Simulation summary

We ran GGA-PBE on ThCr2Si2-type SrCo2P2 (I4/mmm) and found that its resistivity times mean free path, ρλ (mean over directions) is 12.80 10⁻¹⁶ Ω m², its resistivity times mean free path, ρλ (in the basal plane) is 10.43 10⁻¹⁶ Ω m² and its resistivity times mean free path, ρλ (along c) is 23.47 10⁻¹⁶ Ω m². We ran PBE+D3(BJ) on copper(II) chloride (CuCl2) (P-3m1) and found that its formation energy is -0.5 eV per atom. As measured, CuCl2 (C2/m) has a formation enthalpy of -220.1 kJ/mol (298 K). When β-InGaO3 ((001) plane strained biaxially by +3%) is calculated with HSE06@PBE, the calculated smallest direct gap is 2.923 eV. When unstrained InGaO3 (β-Ga2O3 type, C2/m) is measured, the band gap is 3.3 eV (approximate). When a 2D sheet of MnSiS3 is calculated with rev-vdW-DF2, the formation energy is -0.5 eV per atom. We ran SevenNet-0 (machine-learned potential) on LaBiLu2O6 (P-3m1) and found that its elastic constant C44 is 56.48 GPa. When ordered PbSe0.6Te0.4 (C2/m) (+1% equibiaxial strain in (001), other strain components zero) is calculated with GGA-PBEsol, the energy relative to the unstrained cell is 2.251 meV/atom and the mean in-plane stress, positive in tension is 1.190 GPa. When InAl2N3 (Cm) ((010) plane strained biaxially by +1%) is calculated with PBE0@PBE, the calculated smallest direct gap is 3.307 eV. When BeCdZnS3 (P3m1) is calculated with GLLB-SC, the electron effective mass is 0.23 electron masses. We ran PET-MAD-S 1.6 (machine-learned potential) on Cu2GaBS4 (I-4) and found that its bulk modulus is 93 GPa. We ran PET-OMat-S (machine-learned potential) on L10 NiFe ((001) plane strained biaxially by +0.75%) and found that its energy relative to the unstrained cell is 0.803 meV/atom and its mean in-plane stress, positive in tension is 1.505 GPa. When bcc indium is calculated with SevenNet-0 (machine-learned potential), the volume is 28 Å³ per atom. Experimentally, In (I4/mmm) has a volume of 25.49 Å³/atom (diffraction). When Ga5P3As2 (I-4m2) is calculated with PBE+D3 (remark: doubtful: it includes the strain energy of another functional's geometry), the formation energy is -0.4 eV per atom. When Al2O3 (Pnnm) (at 4 GPa) is calculated with GW (G0W0@PBEsol), the calculated smallest direct gap is 6.218 eV. When Al2O3 (R-3c) at ambient pressure is measured, the band gap is 9.0 eV. When BaEuGe4P4 (P42mc) is calculated with PBE+U, the formation energy is -0.5 eV per atom. When ordered Hf0.25Ti0.75O2 (C222) ((001) plane strained biaxially by -3%) is calculated with PET-OMat-S (machine-learned potential), the energy relative to the unstrained cell is 14.34 meV/atom and the mean in-plane stress, positive in tension is -6.265 GPa. We ran GGA-PBE on ZnTiWO6 (Cm) ([100] axis strained uniaxially by -1%) and found that its electron effective mass is 1.52 electron masses. When PbZnTe2 (I4/mcm) (at 2 GPa) is calculated with GGA-PBE (remark: doubtful: the gap is so narrow that the bands may be crossed or inverted), the calculated band gap is 0.1 eV. When Cu3Se2 (Cmm2) ((001) plane strained biaxially by -1.2%) is calculated with PET-MAD-S 1.6 (machine-learned potential), the energy relative to the unstrained cell is 1.281 meV/atom and the mean in-plane stress, positive in tension is -0.981 GPa. We ran rSCAN on HfPtS4 (P2/m) (cell parameters taken from HfPtSe4) and found that its calculated band gap is 1.0 eV. We ran revPBE on HfSnO4 (P-4m2) (remark: doubtful: it includes the strain energy of another functional's geometry) and found that its formation energy is -2.3 eV per atom. When CoPt2PdSi4 (Pm) is calculated with PET-OMat-S (machine-learned potential), the lowest optical phonon at the zone centre (negative if imaginary) is 71.31 cm⁻¹. When ordered In0.2Sc0.8N (R-3m) is calculated with GGA-PBEsol, the formation energy is -1.6 eV per atom. When TaMn2 (P63/mmc) (-1.6% biaxial strain in the (0001) plane) is calculated with WC, the density of states within about 0.4 eV of the Fermi level is 1.369 states/eV per atom. We ran GGA-PBEsol on Li2NbBiO6 (R3) (+1% biaxial strain in the (0001) plane) and found that its volume is 13 Å³ per atom. We ran PBE+D3 on a 2D sheet of ordered AlSe0.5S0.5 and found that its calculated smallest direct gap is 2.684 eV. We ran GGA-PBEsol on Ag2Cu3Se4 (P-43m) ((001) plane strained biaxially by +1.6%) (remark: doubtful) and found that its density of states within about 0.2 eV of the Fermi level is 0.731 states/eV per atom. When wurtzite aluminum nitride ((0001) plane strained biaxially by -0.5%) is calculated with GW (G0W0@PBE), the calculated smallest direct gap is 5.612 eV. Experimentally, unstrained AlN (wurtzite, P63mc) has a band gap of 6.2 eV (298 K). When In2BAlN4 (Pm) is calculated with GGA-PBEsol, the formation energy is -0.3 eV per atom. When CsSnClI2 (Pmmm) (-1.5% uniaxial strain along [010], other dimensions held) is calculated with GGA-PBE, the mean distance to the nearest neighbour is 3.211 Å, the shortest distance from Cl to its first shell of neighbours is 2.726 Å and the longest distance from Cl to its first shell of neighbours is 2.726 Å. We ran PBE+D3(BJ) on MoReS2Te2 (P-6m2) and found that its density of states within about 0.2 eV of the Fermi level is 0.354 states/eV per atom. We ran GGA-PBEsol on rhombohedral potassium niobate (remark: without LO-TO splitting) and found that its highest zone-center phonon is 568 cm⁻¹. Experiment gives KNbO3 (R3m) a highest zone-centre phonon of 600 cm⁻¹ (A1(TO) frequency). When a 2D sheet of gallium(II) sulfide (GaS) is calculated with PBE+D3(BJ), the electron effective mass is 0.54 electron masses.